Computed values

hexagonal hafnium silicate (HfSiO4) (space group P-6m2) by WC => volume 23.3 Å^3/atom; vs measured: HfSiO4 (I41/amd): volume 10.73 Å³/atom (diffraction)
trigonal Zn3SSeTe (space group P3m1), -0.75% isotropic strain within the (0001) plane by PBE+D3(BJ) => calculated lowest direct bandgap 0.411 eV
GeZr2SiO8 (space group Cmm2), on the lattice of HfZr2SiO8 by PBE+U => calculated bandgap energy 2.08 eV
MoSi2-type Ni2Ta, under biaxial strain of +2.25% in the (100) plane, other dimensions fixed by DFT-PBE => wavenumber of the lowest-lying optical phonon at the Brillouin zone centre (negative if imaginary) 154.3 1/cm